MgHg3RhNi [C2/m, #12], under an applied pressure of 12 GPa / r2SCAN meta-GGA / lattice constant a: 5.692 Å / lattice constant b: 8.842 Å / lattice constant c: 5.053 Å / density: 12.08 g/cm³ / mean distance to the nearest neighbour: 2.561 Å / shortest distance from Ni to its first shell of neighbours: 2.527 Å
RbAuF6 [R-3m, #166] / DFT-LDA / hole mass (harmonic mean over directions): 3.863 m_e / shear modulus (Hill average): 8.82 GPa / Young's modulus (Hill average): 24.57 GPa / elastic constant C11: 73.89 GPa / elastic constant C12: 31.53 GPa
YNbO4 [P2/c, #13], [100] axis strained uniaxially by -1.2% / HSE06 hybrid DFT / longest distance from O to its first shell of neighbours: 1.953 Å / mean transverse strain: 0.378 %
HfTaNbC3 [P3m1, #156] / vdW-DF / calculated band gap: 0.00 eV
FrAu2CuS2 [C2/m, #12] / GGA-PBEsol / lowest optical phonon at the zone centre (negative if imaginary): 38.48 cm⁻¹ / mean electronic relative permittivity: 5.883 / long-wavelength refractive index (mean over directions): 2.425
CuPd2In [Fm-3m, #225], in the unit cell of HfPd2In / HISS / calculated band gap: 0.00 eV
TaVS5 [P-1, #2] / TASK / density of states within about 0.4 eV of the Fermi level: 0.423 states/eV per atom
GaAl2BAs4 [R3m, #160] / TASK / hole mass (harmonic mean over directions): 0.198 m_e
LaLuNi6Cu4 [P6/mmm, #191] / HISS+SOC / density of states within about 0.4 eV of the Fermi level: 0.343 states/eV per atom / energy of mixing from LaNi3Cu2 and LuNi3Cu2 in the P6/mmm structure: 4.199 meV/atom
Sr2In2Al2Te5Se3 [P1, #1] / r2SCAN meta-GGA / mean distance from Se to its 2 nearest neighbours: 2.527 Å
wurtzite GaAs [P6_3mc, #186] / PET-MAD-S 1.6 (machine-learned potential) / lowest optical phonon at the zone centre (negative if imaginary): 63.29 cm⁻¹
CdAt2 [P42/nmc] / rMGGAC / calculated band gap: 2.45 eV
ordered Ga0.2Al0.8N [Immm, #71], [010] axis strained uniaxially by +3% / GGA-PBEsol / volume: 8.6 Å³/atom
HfO2 [P42/nmc], -1% uniaxial strain along [110] / GGA-PBEsol / lowest optical phonon at the zone centre (negative if imaginary): 83.83 cm⁻¹ / mean electronic relative permittivity: 5.178 / mean lattice thermal conductivity at 300 K: 4.601 W/(m K) / lattice thermal conductivity across the c axis at 300 K: 5.066 W/(m K) / lattice thermal conductivity along the c axis at 300 K: 3.670 W/(m K) / mean lattice thermal conductivity at 300 K with a single isotope of each element: 4.605 W/(m K); vs experiment: unstrained HfO2 (phase not stated): electronic permittivity 4 (refractive index squared), thermal conductivity 1.73 W/(m K) (ceramic), thermal conductivity 1.1 W/(m K) (298 K), thermal conductivity 1.14 W/(m K) (298 to 698 K)
YAlO3 [P3m1, #156], (0001) in-plane biaxial strain of -1% / r2SCAN meta-GGA / volume: 12.1 Å³/atom; vs experiment: unstrained YAlO3 (P63/mmc): volume 12.34 Å³/atom (diffraction)
ZrIrSb [F-43m, #216] / DD-RSH-CAM / calculated smallest direct gap: 2.393 eV; vs experiment: smallest direct gap 1.9 eV (powder, diffuse reflectance)
YZnIn5 [P4/mmm, #123] / r2SCAN meta-GGA / density: 7.117 g/cm³ / mean distance to the nearest neighbour: 2.953 Å / lattice constant a: 4.702 Å / lattice constant c: 7.687 Å / mean distance from the Zn site to its 8 nearest neighbours: 2.825 Å
TaNb2Ti2N5 [P3m1, #156], in the unit cell of TaNb2V2N5 / HISS / calculated band gap: 0.00 eV
CaAgSeI [R-3m, #166] / HSE06+D3 / volume: 29.6 Å³/atom
RbBa2TaO5 [Immm, #71] / GGA-PBEsol / elastic Debye temperature: 299.3 K
MgPb2SnS4 [C2/m, #12] / PET-OMat-S (machine-learned potential) / bulk modulus: 53 GPa
La2ZnAgGe2 [P-6m2] / GGA-PBEsol / energy of formation: -0.65 eV/atom
tetragonal BaO2, (110) in-plane biaxial strain of -3% / evGW0@r²SCAN / calculated smallest direct gap: 4.118 eV
CaSF6 [C2] / GGA-PBEsol (remark: doubtful) / calculated smallest direct gap: 4.548 eV
Pd2In [R3m, #160] / HSE06 hybrid DFT / volume: 17.3 Å³/atom
La2Al2Se3S [Pm, #6] / AM05 / mean electron mass: 0.62 m_e
LaAuO2 [R-3m] / HSE06 hybrid DFT / calculated band gap: 3.76 eV
BaAgO2 [Cmmm, #65] / MACE-MPA-0 (machine-learned potential) / shear modulus (Hill average): 26.43 GPa / Young's modulus (Hill average): 69.86 GPa / Poisson's ratio (Hill average): 0.322 / longitudinal speed of sound in a polycrystal: 4.021 km/s / transverse speed of sound in a polycrystal: 2.062 km/s / elastic Debye temperature: 259.9 K
ordered Ge1.5Si1.5C [Pmm2, #25] / r2SCAN meta-GGA / volume: 15.8 Å³/atom
RbIn2TlSe4 [P-6m2, #187] / PET-MAD-S 1.6 (machine-learned potential) / elastic constant C44: 20.89 GPa / Poisson's ratio (Hill average): 0.285 / longitudinal speed of sound in a polycrystal: 3.339 km/s / transverse speed of sound in a polycrystal: 1.832 km/s / elastic Debye temperature: 200.3 K
ZnSnBi2 [I-42d, #122] / GGA-PBEsol / bulk modulus: 40 GPa
TaAu2 [P6/mmm, #191] / HSE06 hybrid DFT / elastic constant C13: 102.5 GPa / elastic constant C33: 440.3 GPa / elastic constant C44: 37.96 GPa / Poisson's ratio (Hill average): 0.348 / longitudinal speed of sound in a polycrystal: 4.010 km/s / transverse speed of sound in a polycrystal: 1.936 km/s